When BaKNbO6Zr (space group F-43m) ((001) plane strained biaxially by +0.8%) is calculated with HSE06@PBE, the calculated bandgap is 4.2 eV.
When Pb2SiC (space group Pmm2) (-2.4% uniaxial strain along [001]) is calculated with rev-vdW-DF2, the calculated bandgap is 0.0 eV.
In experiments on In0.25Ga0.75N (alloy, P63mc), the band gap is 2.55 eV (film, 105 nm, 295 K, optical transmission). We ran HSE06@PBE on ordered In0.25Ga0.75N (space group Cm) ((100) plane strained biaxially by -0.5%) and found that its calculated bandgap is 2.0 eV.
We ran SCAN on CoGe2Ti (space group P4/mmm) and found that its calculated bandgap is 0.0 eV.
Measurements on unstrained GaN (zincblende, F-43m) find a band gap of 3.3 eV (low temperature). When zinc-blende GaN (with the lattice vectors of AlN) is calculated with PBE0, the calculated bandgap is 4.2 eV.
We ran r²SCAN+D3(BJ) on O10SbTa3 (space group Pmm2) and found that its calculated bandgap is 2.1 eV.
We ran DFT (LDA) on Be4TeO7 (space group F-43m) (at 12 GPa) and found that its calculated bandgap is 1.4 eV.
When AlB5N6 (space group P-62m) (at 1 GPa) is calculated with HSE06@PBE, the calculated bandgap is 5.2 eV.